AgIrPt4Al8 (P2/m)
functional: DFT (r2SCAN)
electronic density of states near the Fermi level (within about 0.4 eV): 0.247 states/eV per atom
polycrystalline shear modulus in the Voigt-Reuss-Hill approximation: 75.32 GPa
VRH Young's modulus: 196.5 GPa
Hill-averaged Poisson ratio: 0.304
polycrystalline longitudinal sound velocity: 5.197 km s⁻¹
shear sound speed (polycrystalline): 2.756 km s⁻¹

CsICl₆ (R3̄), biaxial ε_∥ = -4.5%, (0001) plane
functional: WC
photon energy at which the absorption coefficient reaches 10 μm⁻¹: 2.627 eV
R at 589 nm: 20.33 %
real part of the complex refractive index at 589 nm: 2.642
extinction coefficient at 589 nm: 0.000
real part of the complex refractive index at 193 nm: 1.297
extinction coefficient at 193 nm: 0.004

ordered MgSe₀.₇₅S₀.₂₅ (P4̄3m)
functional: DFT-PBEsol
E_form: -1.26 eV/atom

Al6N2P3As (P3m1)
functional: SCAN+rVV10
volume: 17.0 Å3/atom

GaHf₃N₂ (Immm)
functional: SOGGA
volume: 13.9 Å3/atom

Al₅Ni₄Co (P3m1), under biaxial strain of -3.6% in the (0001) plane, other dimensions fixed
functional: DFT (r2SCAN)
electronic density of states near the Fermi level (within about 0.2 eV): 0.560 states/eV per atom
spin polarization near E_F: -21.24 %
largest on-site spin moment: 1.428 μ_B

cesium lead iodide (Cmcm)
functional: DFT (r2SCAN)
remark: doubtful
average electron effective mass: 0.47 m₀

SnWTi₂ (Cmcm)
functional: DFT (r2SCAN)
electronic density of states near the Fermi level (within about 0.2 eV): 0.340 states/eV per atom

VCuGa2 (P4/mmm)
functional: optB88-vdW
E_form: -0.11 eV/atom

ZnCd₂Se₂Te (P3m1)
functional: DFT (r2SCAN)
theoretical density: 5.538 g/cc
average nearest-neighbor distance: 2.587 Å
a: 4.334 Å
cell parameter along the c axis: 10.61 Å
average distance from the Zn site to its 4 nearest neighbors: 2.601 Å

Hg4ZnSe4Te (Imm2), +2% biaxial strain in the (001) plane
functional: DFT (r2SCAN)
maximum distance from Hg to its first-shell neighbors: 2.816 Å
perpendicular strain ε_⊥ along the (001) normal: -2.897 %

Zn₂In₂O₅ (P3̄m1)
functional: RS-DDH
calculated min. direct gap: 2.763 eV

molybdenum monocarbide (P6₃/mmc)
functional: MACE-MPA-0 (machine-learned potential)
total energy with respect to the WC structure type: 249.4 meV/atom

TiCaGe₂O₇ (C2), biaxial ε_∥ = -1%, (001) plane
functional: hybrid DFT (HSE06)
a: 6.796 Å
unit-cell edge length b: 8.379 Å
cell parameter along the c axis: 4.818 Å
theoretical density: 4.248 g/cc
average nearest-neighbor distance: 1.799 Å
d_min(O–first shell): 1.719 Å

CsLaCdTe3 (Cmcm), +1.5% uniaxial strain along [100]
functional: DFT-PBEsol
energy relative to the unstrained structure: 0.945 meV/atom
uniaxial normal stress (compression negative): 0.553 GPa

GaNi₉Sc₂ (P4/mmm), biaxial ε_∥ = +2.4%, (001) plane
functional: DFT (r2SCAN)
electronic density of states near the Fermi level (within about 0.4 eV): 0.630 states/eV per atom
spin polarization near E_F: -54.64 %
largest on-site spin moment: 0.444 μ_B

Hf₂O (P4₂/mnm)
functional: rMS-RPBEl
volume: 15.4 Å3/atom

NaCdI3 (R-3), +2% biaxial strain in the (0001) plane, other dimensions held
functional: DFT (r2SCAN)
average electron effective mass: 0.32 m₀

CrZr₂HfC₄ (C2/m)
functional: PBEsol+DMFT
maximum long-time d-shell magnetic moment in the paramagnetic phase: 1.480 μ_B
max. d-shell μ_inst: 2.342 μ_B
quasiparticle mass renormalization: 2.773

Ge₆Se₅ (C2/m)
functional: hybrid DFT (HSE06)
electronic density of states near the Fermi level (within about 0.4 eV): 0.283 states/eV per atom

Co₂VW₂Si₄ (P3m1)
functional: DFT-PBEsol
remark: without LO-TO splitting
maximum zone-center phonon frequency (no LO-TO splitting): 418 1/cm

calcium iridate (P6₃22), biaxial ε_∥ = +0.5%, (0001) plane
functional: OFR2
volume: 13.5 Å3/atom
measured: unstrained CaIrO3 (Cmcm): volume = 11.31 Å³/atom (205 K, diffraction)

Ni₂Ag₂W (C2/m)
functional: DFT-PBEsol
volume: 13.9 Å3/atom

InNi₂Pt (I4̄m2)
functional: MS-PBEl
E_form: -0.17 eV/atom

SnGeSeTe (R3m), under biaxial strain of +2% in the (101̄0) plane, other dimensions fixed
functional: MACE-MPA-0 (machine-learned potential)
energy relative to the unstrained structure: 4.699 meV/atom
half-trace of the in-plane stress tensor (compression negative): 1.272 GPa

In3AlP3As (P3m1)
functional: TASK
harmonic mean of the directional hole effective masses: 0.274 m₀

Ti6RuCu (I4/mmm)
functional: rVV10
remark: doubtful: it includes the strain energy of another functional's geometry
E_form: -0.20 eV/atom

C₅H₅Br₂N (Pca2₁), 1.5 GPa
functional: r²SCAN+D3(BJ)
remark: without LO-TO splitting
maximum zone-center phonon frequency (no LO-TO splitting): 3231 1/cm

C₈H₁₈N₂O₄ (C2/m)
functional: HSE06+D3(BJ)
remark: doubtful
harmonic mean of the directional hole effective masses: 3.430 m₀

AlGaCo (P4₂/mmc), +3% strain along [001], no Poisson relaxation
functional: DFT-PBEsol
calculated VBM–CBM gap: 0.00 eV

WNi3 (Pmmn)
functional: DFT (r2SCAN)
incompressibility: 273 GPa

Ga₄Co₈NbTa₃ (Pm3̄m), ferromagnetic (001) planes stacked antiferromagnetically
functional: DFT-PBEsol
remark: doubtful: the cells may differ in a second way, such as a distortion that only some of them made, so their differences needn't come from the stated change
electronic density of states near the Fermi level (within about 0.4 eV): 0.713 states/eV per atom
relative energy (reference: run with ferromagnetic initial moments): 11.62 meV per Co atom